Computed values

PBEsol+U predicts that antiferrodistortive SrTiO₃ has a mean electronic relative permittivity of 5.853, a long-wavelength refractive index (mean over directions) of 2.419 and a birefringence (extraordinary less ordinary index) of 0.003. In experiments on SrTiO3 (cubic perovskite, Pm-3m), the electronic permittivity is 5.1 (single crystal, ellipsometry). In experiments on SrTiO3 (cubic, Pm-3m), the refractive index is 2.38 (at 656.3 nm). In experiments on SrTiO3 (phase not stated), the size of the birefringence is 0.0024 (single crystal, fully 18O-substituted, approximate low-temperature maximum, under 1.40 kV/cm along [110], rotating analyzer).
r²SCAN predicts that ordered Ge₁.₅Si₁.₅N₄ [C2] has a mean electronic relative permittivity of 4.833.
GGA-PBE gives CsRbNa₂H₄O₄ [Cm] a mean electronic relative permittivity of 2.234 and a long-wavelength refractive index (mean over directions) of 1.495.
GGA-PBE gives Ga₂TeS₂ [P1] (remark: doubtful) a mean electronic relative permittivity of 7.388 and a long-wavelength refractive index (mean over directions) of 2.718.